1. tetragonal Al₂MgTe₄ (I4̄2m): r2SCAN+rVV10 shifted to the HSE06 gap refractive index at 589 nm (across c) 2.80, refractive index at 589 nm (along c) 2.77
2. triclinic Hg₂LiBr₅ (P1): r2SCAN+rVV10 shifted to the HSE06 gap refractive index at 589 nm (at 24° from c) 1.94, refractive index at 589 nm (at 40° from a) 2.14, refractive index at 589 nm (at 40° from b) 2.34
3. Zn2PdF6 (P-31m): r2SCAN shifted to the HSE06 gap refractive index at 589 nm (across c) 1.64, refractive index at 589 nm (along c) 1.63
4. monoclinic Pd₃CeBa₄O₁₂ (C2/m): r2SCAN shifted to the HSE06 gap refractive index at 589 nm (along b) 2.40, refractive index at 589 nm (at 5° from a) 2.41, refractive index at 589 nm (nearly perpendicular to the ab plane) 2.58
5. tetragonal AuGdTe₂ (P4̄2₁m): r2SCAN+rVV10 shifted to the HSE06 gap refractive index at 589 nm (across c) 4.54, refractive index at 589 nm (along c) 4.18
6. triclinic HfFeRbS₃ (P1̄): r2SCAN shifted to the HSE06 gap refractive index at 589 nm (at 32° from c) 2.36, refractive index at 589 nm (at 56° from b) 2.93, refractive index at 589 nm (at 3° from a) 3.29
7. As2S3 (C2/m): r2SCAN+rVV10 shifted to the HSE06 gap refractive index at 589 nm (at 3° from a) 3.42, refractive index at 589 nm (nearly perpendicular to the ab plane) 4.21, refractive index at 589 nm (along b) 5.32 [experimental value: As2S3 (amorphous): refractive index 2.41 (infrared glass)]
8. triclinic V₃Cu₅KO₁₃ (P1̄): r2SCAN shifted to the HSE06 gap refractive index at 589 nm (at 26° from c) 2.16, refractive index at 589 nm (at 25° from a) 2.24, refractive index at 589 nm (at 17° from b) 2.30
9. orthorhombic MnRbAsO (Pmc2₁): r2SCAN shifted to the HSE06 gap refractive index at 589 nm (along a) 2.19, refractive index at 589 nm (along b) 2.65, refractive index at 589 nm (along c) 1.99
10. monoclinic C₁₀H₈Cl₄O₆Pb (C2/c): r2SCAN+rVV10 shifted to the HSE06 gap refractive index at 589 nm (at 17° from c) 1.66, refractive index at 589 nm (along b) 1.78, refractive index at 589 nm (at 10° from a) 1.84
11. tetragonal AuK₅O₂Se (P4/mmm): r2SCAN+rVV10 shifted to the HSE06 gap refractive index at 589 nm (across c) 1.78, refractive index at 589 nm (along c) 1.92
12. triclinic SbI₃Br₂Cl₆ (P1̄): r2SCAN+rVV10 shifted to the HSE06 gap refractive index at 589 nm (at 32° from b) 1.87, refractive index at 589 nm (at 21° from c) 2.58, refractive index at 589 nm (at 30° from a) 2.74
13. Rb2Na2OsO6 (C2/m): r2SCAN shifted to the HSE06 gap refractive index at 589 nm (at 4° from a) 2.28, refractive index at 589 nm (nearly perpendicular to the ab plane) 2.31, refractive index at 589 nm (along b) 2.35
14. monoclinic FeAsSe (P2₁): r2SCAN shifted to the HSE06 gap refractive index at 589 nm (along b) 4.72, refractive index at 589 nm (at 53° from c) 4.88, refractive index at 589 nm (at 29° from a) 5.48
15. rhombohedral ZnCd₃Br₈ (R3̄m): r2SCAN+rVV10 shifted to the HSE06 gap refractive index at 589 nm (across c) 2.07, refractive index at 589 nm (along c) 2.03
16. monoclinic PaS₄I (P2₁/m): r2SCAN+rVV10 shifted to the HSE06 gap refractive index at 589 nm (at 21° from c) 2.59, refractive index at 589 nm (along b) 2.80, refractive index at 589 nm (at 49° from a) 3.23
17. orthorhombic Bi₂PdBa₃ (Pnma): r2SCAN+rVV10 shifted to the HSE06 gap refractive index at 589 nm (along a) 4.36, refractive index at 589 nm (along b) 3.69, refractive index at 589 nm (along c) 4.09
18. orthorhombic Sn₂In₂RbBr₇ (Imm2): r2SCAN+rVV10 shifted to the HSE06 gap refractive index at 589 nm (along a) 3.03, refractive index at 589 nm (along b) 2.79, refractive index at 589 nm (along c) 2.92
19. Ag2Co2NpS6 (C2/m): r2SCAN shifted to the HSE06 gap refractive index at 589 nm (nearly perpendicular to the ab plane) 3.67, refractive index at 589 nm (along b) 4.35, refractive index at 589 nm (at 5° from a) 4.74
20. orthorhombic Cr₂YTbO₈ (F222): r2SCAN+U shifted to the HSE06 gap refractive index at 589 nm (along a) 2.60, refractive index at 589 nm (along b) 2.46, refractive index at 589 nm (along c) 2.46
21. orthorhombic strontium metaborate (SrB₂O₄) (Pbcn): r2SCAN shifted to the HSE06 gap refractive index at 589 nm (along a) 1.67, refractive index at 589 nm (along b) 1.63, refractive index at 589 nm (along c) 1.56 [experimental value: refractive index 1.66 (powder, at 589 nm, greatest principal value, grain immersion), refractive index 1.65 (powder, at 589 nm, middle principal value, grain immersion)]
22. CaFe4(PO4)4 (P-1): r2SCAN+U shifted to the HSE06 gap refractive index at 589 nm (at 30° from c) 1.73, refractive index at 589 nm (at 41° from a) 1.79, refractive index at 589 nm (at 50° from a) 1.80
23. triclinic Ge₈Se₇S (P1̄): r2SCAN+rVV10 shifted to the HSE06 gap refractive index at 589 nm (at 58° from b) 4.28, refractive index at 589 nm (at 30° from a) 4.35, refractive index at 589 nm (nearly perpendicular to the ab plane) 4.70
24. Ra2LuO3Cl (P4/nmm): r2SCAN shifted to the HSE06 gap refractive index at 589 nm (across c) 1.92, refractive index at 589 nm (along c) 1.94
25. trigonal NbLiCsCl₆ (P3̄1c): r2SCAN+rVV10 shifted to the HSE06 gap refractive index at 589 nm (across c) 1.68, refractive index at 589 nm (along c) 1.76
26. monoclinic NbAc₂KO₆ (C2/m): r2SCAN shifted to the HSE06 gap refractive index at 589 nm (at 28° from c) 1.95, refractive index at 589 nm (along b) 1.97, refractive index at 589 nm (at 12° from a) 1.98
27. FeVF6 (R-3): r2SCAN+U shifted to the HSE06 gap refractive index at 589 nm (across c) 1.77, refractive index at 589 nm (along c) 1.80
28. trigonal GdSiBO₅ (P3₁): r2SCAN shifted to the HSE06 gap refractive index at 589 nm (across c) 1.71, refractive index at 589 nm (along c) 1.73
29. monoclinic Al₃GaN₄ (Cm): r2SCAN shifted to the HSE06 gap refractive index at 589 nm (along b) 2.07, refractive index at 589 nm (along c) 2.08, refractive index at 589 nm (perpendicular to the bc plane) 2.11
30. Sr5Ru4O15 (P-3c1): r2SCAN shifted to the HSE06 gap refractive index at 589 nm (across c) 3.71, refractive index at 589 nm (along c) 3.76
31. monoclinic C₁₂H₁₀CdN₂O₈ (P2/c): r2SCAN+rVV10 shifted to the HSE06 gap refractive index at 589 nm (along b) 1.70, refractive index at 589 nm (at 33° from a) 1.92, refractive index at 589 nm (at 29° from c) 2.05
32. monoclinic ZnTlLiBr₄ (P2₁/m): r2SCAN shifted to the HSE06 gap with spin–orbit coupling refractive index at 589 nm (along b) 1.97, refractive index at 589 nm (at 5° from a) 2.01, refractive index at 589 nm (nearly perpendicular to the ab plane) 2.06